Computed values

- CrO12Rb2W3 (space group C2/m, #12): PBE+U largest spin moment on one atom 2.060 μB
- Ti3SiO8 (space group C2/m), on the lattice of Sn3SiO8: DFT (PBE) computed band gap 1.31 eV
- AlBiO3 (space group R-3, #148): DFT (PBE) formation energy -2.09 eV/atom
- Ba2Bi2O5 (space group P21/c), +1.2% biaxial strain in the (001) plane: r2SCAN meta-GGA electron effective mass 0.57 m_e
- ordered Ta0.5Nb0.5N (space group P-6, #174): MACE-MPA-0 (machine-learned potential) bulk modulus 354 GPa
- ordered In0.5Ga1.5O3 (space group R3, #146): mBJ computed smallest direct gap 3.982 eV [expt.: In0.5Ga1.5O3 (alloy, monoclinic beta-Ga2O3 type (dominant), C2/m): band gap = 4.55 eV (film)]
- dicesium trisulfide (space group Cmc2_1, #36): GLLB-SC electron effective mass 0.75 m_e
- 39R-silicon carbide (space group R3m, #160), +1.5% biaxial strain in the (11-20) plane: EDIP (force field) energy relative to the unstrained cell 7.027 meV/atom, mean in-plane stress, positive in tension 7.154 GPa